Within PBE+D3(BJ), hexagonal ordered Mo0.5W0.5S2 (P-6m2) is found to have a lattice constant a of 3.151 Å, a lattice constant c of 12.10 Å, a density of 6.512 g/cm³, a mean distance to the nearest neighbour of 2.403 Å, a shortest distance from W to its first shell of neighbours of 2.407 Å and a longest distance from W to its first shell of neighbours of 2.407 Å. Within DFT-PBEsol, monoclinic NiPd2PtSi4 (Pm) is found to have a lattice constant a of 5.432 Å, a lattice constant b of 3.476 Å, a lattice constant c of 5.927 Å, a density of 8.590 g/cm³, a mean distance to the nearest neighbour of 2.374 Å and a β of the conventional cell of 90.18 °. Within PBE+D3(BJ), monoclinic Mo3NbS3Se2Te3 (Pm) (+1.5% uniaxial deformation along [100]) is found to have a lattice constant a of 5.857 Å, a lattice constant b of 3.261 Å, a lattice constant c of 13.12 Å, a density of 6.754 g/cm³, a mean distance to the nearest neighbour of 2.515 Å and a shortest distance from Se to its first shell of neighbours of 2.521 Å. hexagonal Ag2In (P63/mmc) (at a pressure of 5 GPa) was studied in DFT-PBE, where its lattice constant a equals 4.746 Å, its lattice constant c equals 5.737 Å, its density equals 9.811 g/cm³, its mean distance to the nearest neighbour equals 2.783 Å, its shortest distance from In to its first shell of neighbours equals 2.740 Å and its longest distance from In to its first shell of neighbours equals 3.093 Å. Within DFT-PBE, AuCuSn2 (P-3m1) (+1.6% biaxial strain in the (0001) plane) is found to have a lattice constant a of 4.379 Å, a lattice constant c of 5.284 Å, a density of 9.423 g/cm³, a mean distance to the nearest neighbour of 2.724 Å, a shortest distance from Cu to its first shell of neighbours of 2.642 Å and a longest distance from Cu to its first shell of neighbours of 2.805 Å. Experiment gives unstrained AuCuSn2 (P-3m1) a = 4.26, c = 5.269 Å (single crystal, X-ray diffraction). Within PBE+U, EuPd2C2 (Fddd) is found to have a lattice constant a of 6.505 Å, a lattice constant b of 9.514 Å and a lattice constant c of 9.823 Å. Within DFT-PBE, cubic BaBiNaO6Ti (F-43m) is found to have a lattice constant a of 8.182 Å, a density of 6.222 g/cm³, a mean distance to the nearest neighbour of 2.176 Å, a shortest distance from O to its first shell of neighbours of 1.980 Å and a longest distance from O to its first shell of neighbours of 2.111 Å. Within r²SCAN+D3(BJ), tetragonal Cl3NbO (P42/mnm) (-1.2% biaxial strain parallel to (001)) is found to have a lattice constant a of 10.79 Å, a lattice constant c of 3.795 Å, a density of 3.235 g/cm³, a mean distance to the nearest neighbour of 2.185 Å, a shortest distance from Cl to its first shell of neighbours of 2.273 Å and a longest distance from Cl to its first shell of neighbours of 2.558 Å. As measured, unstrained Cl3NbO (P42/mnm) has a density of 3.05 g/cm³. As measured, unstrained Cl3NbO (tetragonal, P42/mnm) has a = 10.87, c = 3.96 Å. 3R-CuO2Sc was studied in DFT-PBEsol, where its lattice constant a equals 3.207 Å, its lattice constant c equals 16.98 Å, its density equals 4.627 g/cm³, its mean distance to the nearest neighbour equals 1.890 Å, its shortest distance from O to its first shell of neighbours equals 1.817 Å and its longest distance from O to its first shell of neighbours equals 1.817 Å. Measurements on it find a = 3.216, c = 17.089 Å (diffraction). Within DFT-PBEsol, Cu2Sc2S3Se (C2) is found to have a lattice constant a of 12.49 Å, a lattice constant b of 5.515 Å, a lattice constant c of 5.357 Å, a density of 3.870 g/cm³, a mean distance to the nearest neighbour of 2.339 Å and a β of the conventional cell of 114.2 °. Within DFT-PBEsol, HfWN2 (C2/m) is found to have a lattice constant a of 12.60 Å, a lattice constant b of 2.956 Å, a lattice constant c of 7.686 Å, a density of 15.07 g/cm³, a mean distance to the nearest neighbour of 2.199 Å and a β of the conventional cell of 115.7 °. Within DFT-PBE, olivine LiMnO4P (-2.4% biaxial strain parallel to (001)) is found to have a lattice constant a of 10.28 Å, a lattice constant b of 6.004 Å, a lattice constant c of 4.848 Å, a density of 3.481 g/cm³, a mean distance to the nearest neighbour of 1.709 Å and a shortest distance from P to its first shell of neighbours of 1.535 Å. In the lab, LiMnO4P (Pnma) shows a = 10.419, b = 6.088, c = 4.73 Å (150 K, four-circle X-ray diffraction, on the paper's own axes). In the lab, unstrained LiMnO4P (Pnma) shows a density of 3.4 g/cm³ (theoretical (crystallographic) density). Within r²SCAN+D3(BJ), orthorhombic Nb2ReS8W (Pmm2) is found to have a lattice constant a of 3.225 Å, a lattice constant b of 12.23 Å, a lattice constant c of 5.595 Å, a density of 6.115 g/cm³, a mean distance to the nearest neighbour of 2.408 Å and a shortest distance from W to its first shell of neighbours of 2.402 Å. Within DFT-PBEsol, BaGe (Cmcm) is found to have a lattice constant a of 5.005 Å, a lattice constant b of 12.02 Å, a lattice constant c of 4.248 Å, a density of 5.459 g/cm³ and a mean distance to the nearest neighbour of 3.013 Å. Experiment gives it a = 5.057, b = 11.942, c = 4.299 Å (on the paper's own axes). Within DFT-PBE, hexagonal Si2W (-4.5% biaxial strain parallel to (0001)) is found to have a lattice constant a of 4.405 Å, a lattice constant c of 6.876 Å, a density of 10.35 g/cm³, a mean distance to the nearest neighbour of 2.515 Å, a shortest distance from Si to its first shell of neighbours of 2.506 Å and a longest distance from Si to its first shell of neighbours of 2.626 Å. Experimentally, unstrained Si2W (CrSi2 type (C40), P6222) has a density of 10.12 g/cm³ (X-ray density). Experimentally, unstrained Si2W (hexagonal C40, P6222) has a = 4.61, c = 6.415 Å (metastable phase). rhombohedral PbS3Si (R3c) (+1% uniaxial deformation along [0001]) was studied in DFT-PBEsol, where its lattice constant a equals 6.583 Å, its lattice constant c equals 21.47 Å, its density equals 4.098 g/cm³, its mean distance to the nearest neighbour equals 2.216 Å, its shortest distance from S to its first shell of neighbours equals 2.047 Å and its longest distance from S to its first shell of neighbours equals 2.047 Å. Within DFT-r2SCAN, monoclinic C3HfN3Ti5 (Cm) (+3.6% biaxial strain parallel to (100)) is found to have a lattice constant a of 13.22 Å, a lattice constant b of 3.175 Å, a lattice constant c of 6.364 Å, a density of 6.349 g/cm³, a mean distance to the nearest neighbour of 2.110 Å and a shortest distance from N to its first shell of neighbours of 2.077 Å. Within DFT-PBE, monoclinic GeN8PbSi3Sn (Pm) (+1% biaxial strain parallel to (001)) is found to have a lattice constant a of 8.064 Å, a lattice constant b of 3.160 Å, a lattice constant c of 8.097 Å, a density of 5.397 g/cm³, a mean distance to the nearest neighbour of 1.815 Å and a shortest distance from Pb to its first shell of neighbours of 2.080 Å. baddeleyite O2Ti was studied in DFT-PBEsol, where its lattice constant a equals 4.787 Å, its lattice constant b equals 4.872 Å, its lattice constant c equals 5.005 Å, its density equals 4.615 g/cm³, its mean distance to the nearest neighbour equals 1.917 Å and its β of the conventional cell equals 100.0 °. As measured, it has a density of 4.72 g/cm³ (akaogiite). Within DFT-PBEsol, an atomically thin sheet of NbS2 is found to have a lattice constant a of 3.300 Å, a mean distance to the nearest neighbour of 2.460 Å, a height between the outermost atoms of 3.114 Å, a shortest distance from S to its first shell of neighbours of 2.460 Å and a longest distance from S to its first shell of neighbours of 2.460 Å. Within DFT-r2SCAN, tetragonal NbO2 (I41/amd) (-1.5% biaxial strain parallel to (001)) is found to have a lattice constant a of 3.954 Å, a lattice constant c of 8.848 Å, a density of 5.999 g/cm³, a mean distance to the nearest neighbour of 1.977 Å, a shortest distance from O to its first shell of neighbours of 1.977 Å and a longest distance from O to its first shell of neighbours of 2.164 Å. Measurements on unstrained NbO2 (tetragonal, I41/a) find a density of 5.9 g/cm³ (theoretical density). MnFePtNi (P4mm) was studied in DFT-PBE (remark: not the ground state), where its lattice constant a equals 3.097 Å, its lattice constant c equals 5.581 Å, its density equals 11.31 g/cm³ and its mean distance to the nearest neighbour equals 2.560 Å. Hf3Ni2Si3 (Cmcm) (+3.6% biaxial strain in the (100) plane) was studied in DFT-PBEsol, where its lattice constant a equals 3.697 Å, its lattice constant b equals 10.08 Å, its lattice constant c equals 13.27 Å, its density equals 9.895 g/cm³, its mean distance to the nearest neighbour equals 2.459 Å and its shortest distance from Hf to its first shell of neighbours equals 2.706 Å. Experiment gives Hf3Ni2Si3 (Cmcm) a = 3.831, b = 9.862, c = 13.003 Å (diffraction, on the paper's own axes). Experiment gives unstrained Hf3Ni2Si3 (orthorhombic, Cmcm) a density of 9.97 g/cm³ (X-ray density, X-ray diffraction). Within DFT-r2SCAN, monoclinic ordered Zr0.25Ti0.75Si (P21/m) is found to have a lattice constant a of 6.649 Å, a lattice constant b of 3.676 Å, a lattice constant c of 10.17 Å, a density of 4.637 g/cm³, a mean distance to the nearest neighbour of 2.503 Å and a β of the conventional cell of 90.65 °.